When orthorhombic Ca2PbO4 (calcium plumbate) [Pbam, no. 55] is calculated with HSE06, the calculated E_gap is 2.74 eV. Measurements on it find a band gap of 2.94 eV (orthorhombic, powder).
When tetragonal Bi2SiO4(SO4) [I-4, no. 82] is calculated with r²SCAN, the r2SCAN electronic dielectric constant is 4.61.
When the (21-31) surface of CoNi6N [R-3] is calculated with r²SCAN, the surface energy is 2.05 J m⁻².
We ran r2SCAN+rVV10 on trigonal Ba2(BO3)Br [P-3m1, no. 164] and found that its ΔH_f is -3.00 eV atom⁻¹.